We ran DFT (r2SCAN) on rock-salt CdS [Fm-3m] and found that its volume is 20.4 Å³/atom. Experimentally, CdS (F-43m) has a volume of 24.81 Å³/atom (diffraction).
When a sheet of BiSbTe$_{3}$ (under an in-plane biaxial strain of +3%) is calculated with PET-OMAD-S (machine-learned potential) (remark: without LO-TO splitting), the top zone-centre optical mode is 158 cm-1.